Calculated properties

According to the study of doping limits (r2SCAN+rVV10, against HSE06's band edges), Sm2SeS2 (Immm) has an n-type doping limit below the conduction band minimum of -0.81 eV and a p-type dopability limit above the valence band edge of 0.96 eV.
At the r2SCAN0 level, thortveitite (Sc2Si2O7) (C2/m) shows a calculated smallest direct band-gap energy E_g,dir of 7.78 eV, a density of 3.43 g/cc and a ΔE vs. competing phases of -35 meV per atom. As measured, it has a density of 3.3 g/cm³ (thortveitite).
At the r²SCAN level, ScNi (Pm-3m) shows an enthalpy of formation of -0.47 eV atom⁻¹. Measurements on it find a formation enthalpy of -0.463 eV per atom (give or take 0.024, by direct synthesis calorimetry).
At the r2SCAN+rVV10 level, Nd4RuAl (F-43m) (remark: 4f moments left out) shows a magnetization M of 0.00 Bohr magnetons per atom.
According to r2SCAN+rVV10, a (105)-oriented Ba2ZrO3 surface (Immm) has an E_vac − E_F of 2.72 eV.
At the HSE level, RuW7Si16O48 (C2) shows an enthalpy of formation of -2.42 eV atom⁻¹.
At the r2SCAN, against HSE06's band edges level, In on Si's site in zinc-blende GeSi (F-43m) shows an acceptor ionisation energy (E_A − E_V) of 0.15 eV and a min(E_T − E_V, E_C − E_T) for the deepest defect level of 0.15 eV.
At the GGA-PBEsol level, Fe2Ga3 (P-3m1) shows an enthalpy of formation of -0.16 eV atom⁻¹.
According to GGA-PBEsol, ZrIrSn (P-62m) has a cell volume per atom of 18.9 Å³/atom. In experiments on it, the volume is 18.88 Å³/atom (diffraction).
According to r²SCAN, Tb18Os35InSi36 (C2) has an enthalpy of formation of -0.77 eV atom⁻¹.
According to r²SCAN, V2Si (Pnma) has a cell volume per atom of 13.3 Å³/atom.
At the r²SCAN level, Ca5ZnO6 (C2/m) shows a bulk modulus K of 124 GPa.
At the r²SCAN level, Bi8TaSb7O32 (P-1) shows a cell volume per atom of 13.3 Å³/atom.
According to r²SCAN, K2Ag2Zn15 (R-3m) has an enthalpy of formation of -0.01 eV atom⁻¹.
According to r²SCAN, a (131)-oriented MnFeB3 surface (Cmcm) (remark: on (131), next to B and Fe) has a r2SCAN N2* dissociation barrier of 2.03 eV, a dissociative adsorption barrier of gas-phase N2 (r2SCAN) of 1.69 eV and an E_TS for N2 dissociation in r2SCAN of 1.693 eV.
According to r²SCAN, La4ScTe5 (R-3m) has a modulus of elasticity in shear of 24 GPa and a Young's modulus E of 64 GPa.
At the r²SCAN level, a (100)-oriented Ba4PdSn11O16 surface (Pm) (remark: perhaps lowered by a distortion) shows a surface formation energy of 0.40 J m-2.
According to r2SCAN+rVV10, AgHg2InTe4 (I-42m) has a calculated smallest direct band-gap energy E_g,dir of 0.05 eV.
According to RPA on RPBE's orbitals, for r2SCAN+rVV10's lowest face, HfTaC2 (R-3m) has a RPA surface energy of 2.06 J m-2.
According to r2SCAN+rVV10, Ag2MgSnSe4 (I-42m) has a modulus of elasticity in shear of 12 GPa and a Young's modulus E of 33 GPa.
At the r²SCAN level, Dy3Rh2In3 (P-62m) shows a cell volume per atom of 22.5 Å³/atom.
At the the study of a defect (r2SCAN, against HSE06's band edges) level, Cu on Ti's site in HfTi3O8 (P2/c) shows a defect formation energy E_f (E_F at midgap, most favorable chemical potentials) of 1.51 eV and a formation energy of the defect on its preferred site (Fermi level at midgap, most favourable chemical potentials) of 1.08 eV.
At the r²SCAN level, Ba3CeCr2O9 (P-3m1) (remark: the magnetic order is undecided) shows a magnetization M of 0.00 Bohr magnetons per atom.
At the the study of doping limits (r2SCAN, against HSE06's band edges) level, Lu2TiO5 (Ama2) shows an n-type doping limit below the conduction band minimum of 0.60 eV and a p-type dopability limit above the valence band edge of 1.84 eV.